{"formula": "A15 AuTa3", "case": "+1% uniaxial strain along [001]", "xc": "LAK", "density of states within about 0.2 eV of the Fermi level [states/eV per atom]": 1.234}
{"formula": "CMo2Si2", "sg": "P6_3/mmc", "case": "on the lattice of Mo2Ga2C", "xc": "HSE06 hybrid DFT", "density of states within about 0.2 eV of the Fermi level [states/eV per atom]": 0.554}
{"formula": "GaNiRuSi", "sg": "Pmmm", "xc": "DFT (PBEsol)", "density of states within about 0.2 eV of the Fermi level [states/eV per atom]": 0.531, "mean Fermi velocity [10⁵ m/s]": 3.946, "Drude plasma energy (mean over directions) [eV]": 5.068, "resistivity times mean free path, ρλ (mean over directions) [10⁻¹⁶ Ω m²]": 10.00}
{"formula": "2H-vanadium ditelluride", "xc": "r2SCAN+D3(BJ)+SOC", "density of states within about 0.2 eV of the Fermi level [states/eV per atom]": 0.175, "largest spin moment on one atom [μB]": 1.235, "largest orbital moment on one atom, in size [μB]": 0.011}
{"formula": "CuInNSc2", "sg": "P4/mmm", "xc": "rev-vdW-DF2", "density of states within about 0.2 eV of the Fermi level [states/eV per atom]": 0.490}
{"formula": "Al4CoPt2", "sg": "R-3m", "xc": "HSE06 hybrid DFT", "density of states within about 0.2 eV of the Fermi level [states/eV per atom]": 0.127, "shear modulus (Hill average) [GPa]": 93.35, "Young's modulus (Hill average) [GPa]": 237.6, "elastic constant C11 [GPa]": 308.3, "elastic constant C12 [GPa]": 113.7, "elastic constant C13 [GPa]": 108.7}
{"formula": "Gd2Ru3Pt", "sg": "R-3m", "xc": "PBEsol+U+SOC", "density of states within about 0.2 eV of the Fermi level [states/eV per atom]": 0.758, "largest spin moment on one atom [μB]": 6.893, "largest orbital moment on one atom, in size [μB]": 0.019}
{"formula": "C3Sc2Zr4", "sg": "C2/m", "xc": "WC", "density of states within about 0.2 eV of the Fermi level [states/eV per atom]": 0.696}
{"formula": "tin monoselenide", "sg": "R-3m", "case": "on the lattice of GeSe", "xc": "DFT-LDA", "density of states within about 0.2 eV of the Fermi level [states/eV per atom]": 0.292, "mean Fermi velocity [10⁵ m/s]": 6.843}
{"formula": "CaGe2PdRh", "sg": "I-4m2", "xc": "HSE06 hybrid DFT", "density of states within about 0.2 eV of the Fermi level [states/eV per atom]": 0.449}
{"formula": "GePt3", "sg": "Pm-3m", "case": "on the lattice of Ni3Ge", "xc": "LAK", "density of states within about 0.2 eV of the Fermi level [states/eV per atom]": 0.262, "mean Fermi velocity [10⁵ m/s]": 4.909}
{"formula": "AlLaSn", "sg": "P-6m2", "xc": "SCAN", "density of states within about 0.2 eV of the Fermi level [states/eV per atom]": 0.210}
{"formula": "Pd2Ta5", "sg": "I4/mmm", "case": "+2.4% biaxial strain in the (001) plane, other dimensions held", "xc": "r2SCAN meta-GGA", "density of states within about 0.2 eV of the Fermi level [states/eV per atom]": 0.866, "energy relative to the unstrained cell [meV/atom]": 26.99, "mean in-plane stress, positive in tension [GPa]": 9.805}
{"formula": "CuHf2Mo", "sg": "Fm-3m", "xc": "SCAN", "density of states within about 0.2 eV of the Fermi level [states/eV per atom]": 0.659, "mean Fermi velocity [10⁵ m/s]": 4.357}
{"formula": "NbTiVW", "sg": "F-43m", "case": "at 6 GPa", "xc": "AM05", "density of states within about 0.2 eV of the Fermi level [states/eV per atom]": 1.569, "mean Fermi velocity [10⁵ m/s]": 4.051}
{"formula": "LaPtZnAl2", "sg": "I4mm", "case": "on the lattice of SrPtZnAl2", "xc": "DFT (PBEsol)", "density of states within about 0.2 eV of the Fermi level [states/eV per atom]": 0.602, "Drude plasma energy (mean over directions) [eV]": 4.580, "Drude plasma energy (in the basal plane) [eV]": 4.908, "Drude plasma energy (along c) [eV]": 3.843, "resistivity times mean free path, ρλ (mean over directions) [10⁻¹⁶ Ω m²]": 13.54, "resistivity times mean free path, ρλ (in the basal plane) [10⁻¹⁶ Ω m²]": 11.58}
{"formula": "RbMoSeO6", "sg": "P312", "xc": "HSE06 hybrid DFT", "remark": "doubtful: a missing or small moment may come from starting with too little spin, or none", "density of states within about 0.2 eV of the Fermi level [states/eV per atom]": 0.148}
{"formula": "Ca6Mg2O", "sg": "Fm-3m", "xc": "DFT (PBEsol)", "density of states within about 0.2 eV of the Fermi level [states/eV per atom]": 0.850}
{"formula": "AgCaGaZn", "sg": "F-43m", "xc": "MS0", "density of states within about 0.2 eV of the Fermi level [states/eV per atom]": 0.388, "mean Fermi velocity [10⁵ m/s]": 8.332}
{"formula": "Al5Ir", "sg": "Pmmm", "case": "+2.4% biaxial strain in the (010) plane", "xc": "MGGAC", "density of states within about 0.2 eV of the Fermi level [states/eV per atom]": 0.333}
{"formula": "Y5RuAl4", "sg": "P4/mmm", "xc": "r2SCAN+D3(BJ)", "density of states within about 0.2 eV of the Fermi level [states/eV per atom]": 0.310}
{"formula": "CuP2Sn", "sg": "I-42d", "xc": "HSE06 hybrid DFT", "density of states within about 0.2 eV of the Fermi level [states/eV per atom]": 0.443}
{"formula": "In2Au4SbBi", "sg": "Fmmm", "xc": "MVS", "remark": "doubtful", "density of states within about 0.2 eV of the Fermi level [states/eV per atom]": 0.437}
{"formula": "AgBaGaZn2", "sg": "Imm2", "xc": "DFT (PBEsol)", "density of states within about 0.2 eV of the Fermi level [states/eV per atom]": 0.501, "shear modulus (Hill average) [GPa]": 17.65, "Young's modulus (Hill average) [GPa]": 47.81, "Drude plasma energy (mean over directions) [eV]": 4.299, "resistivity times mean free path, ρλ (mean over directions) [10⁻¹⁶ Ω m²]": 18.29, "Poisson's ratio (Hill average)": 0.354}
{"formula": "TiNb4", "sg": "R-3m", "xc": "DFT (PBEsol)", "density of states within about 0.2 eV of the Fermi level [states/eV per atom]": 1.511}
{"formula": "DyO4W", "sg": "Cmmm", "xc": "DFT (PBEsol)", "remark": "doubtful: the cells may be in different spin or electronic states, so their differences needn't come from the stated change", "density of states within about 0.2 eV of the Fermi level [states/eV per atom]": 1.328}
{"formula": "CsCl-type InRh", "case": "+1.6% biaxial strain in the (110) plane, other dimensions held", "xc": "WC", "density of states within about 0.2 eV of the Fermi level [states/eV per atom]": 0.640, "mean Fermi velocity [10⁵ m/s]": 3.896}
{"formula": "Co2FeAl", "sg": "Fm-3m", "case": "-1.5% uniaxial strain along [111]", "xc": "r2SCAN meta-GGA", "density of states within about 0.2 eV of the Fermi level [states/eV per atom]": 0.265, "mean Fermi velocity [10⁵ m/s]": 6.266, "spin polarisation near the Fermi level [%]": 40.90, "largest spin moment on one atom [μB]": 2.940, "energy relative to the unstrained cell [meV/atom]": 3.097, "uniaxial stress, positive in tension [GPa]": -6.081, "experiment": "CoFe0.5Al0.5 (Pm-3m): ordered moment = 2.68 μB (film, 10 nm, for Fe, 300 K, XMCD sum rules)"}
{"formula": "VPd2Au", "sg": "P4/mmm", "case": "+0.75% uniaxial strain along [100]", "xc": "AM05", "density of states within about 0.2 eV of the Fermi level [states/eV per atom]": 0.874, "mean Fermi velocity [10⁵ m/s]": 4.138}
{"formula": "CoHfNiZr", "sg": "Amm2", "xc": "HSE12s", "density of states within about 0.2 eV of the Fermi level [states/eV per atom]": 0.647, "mean Fermi velocity [10⁵ m/s]": 3.393}
{"formula": "InSc2Zn", "sg": "P4/mmm", "case": "+2.25% shear strain between [100] and [001]", "xc": "WC", "density of states within about 0.2 eV of the Fermi level [states/eV per atom]": 0.772, "mean Fermi velocity [10⁵ m/s]": 2.782}
{"formula": "CCr2LaSi2", "sg": "P4/mmm", "xc": "DFT-LDA", "density of states within about 0.2 eV of the Fermi level [states/eV per atom]": 0.713}